First-principles data

Compound & Space group & System & Functional & Remark & Energy of formation [eV per atom] & measured \\
\hline
Ti$_{2}$CoRuSi$_{2}$ & R3m & - & RPA@r2SCAN & - & -0.26 & - \\
zirconium diiodide & R-3 & - & DFT (LDA) & doubtful: it includes the strain energy of another functional's geometry & -1.41 & ZrI2 (phase not stated): formation enthalpy = -259.41 kJ/mol (298 K) \\
Ta$_{2}$W$_{7}$ & P-3m1 & - & DFT-HSE06 & doubtful: it includes the strain energy of another functional's geometry & -0.09 & - \\
Hf$_{3}$TiS$_{4}$Se$_{4}$ & P-3m1 & - & vdW-DF-cx & doubtful: it includes the strain energy of another functional's geometry & -1.59 & - \\
Co$_{2}$Ti$_{3}$O$_{8}$ & C2/m & - & DFT-r2SCAN & - & -2.62 & - \\
La$_{4}$Ag$_{2}$PbGa & R-3m & - & DFT-PBEsol & - & -0.42 & - \\
MgLi$_{2}$SnS$_{4}$ & I-42m & - & DFT-r2SCAN & - & -1.23 & - \\
TiReTe4 & Pmmn & - & TM & doubtful: it includes the strain energy of another functional's geometry & -0.35 & - \\
C18H14O2Te2 & P-1 & - & rVV10 & - & -0.04 & - \\
La2YIn3Te6 & C2/m & - & DFT-HSE06 & doubtful: it includes the strain energy of another functional's geometry & -1.21 & - \\
NpTeO$_{5}$ & - & atomically thin sheet & MACE-MPA-0+D3(BJ) (machine-learned potential) & - & -2.02 & - \\
ZrGaZn$_{2}$ & I4/mmm & - & DFT-r2SCAN & - & -0.24 & - \\
Fe$_{3}$Cu$_{5}$ & P2/m & - & DFT-r2SCAN & - & 0.28 & - \\
CaZnGa$_{3}$ & I-4m2 & - & DFT-PBEsol & - & -0.40 & - \\
InAl3NSb3 & Pmm2 & - & DFT-PBEsol & - & -0.04 & - \\
hexagonal La2O2S & P-3m1 & - & MACE-MPA-0 (machine-learned potential) & - & -3.29 & formation enthalpy = -1724 kJ/mol (powder, average of compiled experimental values) \\
Ca$_{2}$Pt$_{2}$Ga & Immm & - & DFT-PBEsol & - & -0.93 & - \\
MgTiIrAl & F-43m & - & PET-OMat-S (machine-learned potential) & - & -0.65 & - \\
CuAl$_{3}$P$_{2}$S$_{2}$ & P-4m2 & - & DFT-HSE06 & - & -0.85 & - \\
Ga$_{5}$Al$_{2}$As$_{5}$Sb$_{2}$ & R3m & - & SG4 & - & -0.19 & - \\
Hf$_{3}$Pt & Cmcm & - & AM05 & doubtful: it includes the strain energy of another functional's geometry & -0.53 & - \\
LuScSi & I4/mmm & - & DFT-r2SCAN & - & -0.70 & - \\
Sr$_{2}$Mo$_{2}$NO$_{5}$ & P4/mmm & - & DFT (LDA) & doubtful: it includes the strain energy of another functional's geometry & -2.63 & - \\
Zr$_{3}$Co$_{2}$Cu & P4/mmm & - & MACE-MPA-0 (machine-learned potential) & - & -0.23 & - \\